barium titanium phosphide (BaTiP₂) (space group R-3m, rhombohedral), at the lattice parameters of BaZrP₂ / DFT (r2SCAN) (remark: without LO-TO splitting) / maximum zone-center phonon frequency (no LO-TO splitting): 276 1/cm
Nb-Ru-Cu compound Nb₃Ru₄Cu (space group I4/mmm, tetragonal) / WC / DOS near EF (about ±0.2 eV): 0.360 states/eV per atom
Cu₃TaS₃Se (space group R3m, rhombohedral) / DFT (r2SCAN) / lowest optical-branch frequency at the BZ center (negative for an imaginary mode): 82.46 1/cm / average κL at room temperature: 4.938 W m⁻¹ K⁻¹ / κ_lat ⊥ c at room temperature: 4.742 W m⁻¹ K⁻¹ / c-axis phonon thermal conductivity κph at room temperature: 5.331 W m⁻¹ K⁻¹ / Tr(κL)/3 at room temperature with zero isotopic mass variance: 4.981 W m⁻¹ K⁻¹
1T-HfS2 (space group P-3m1), at 1 GPa / optB88-vdW (remark: without LO-TO splitting) / maximum zone-center phonon frequency (no LO-TO splitting): 339 1/cm [lab value: HfS2 (P-3m1) at ambient pressure: highest zone-centre phonon = 338 cm⁻¹ (Raman at room temperature)]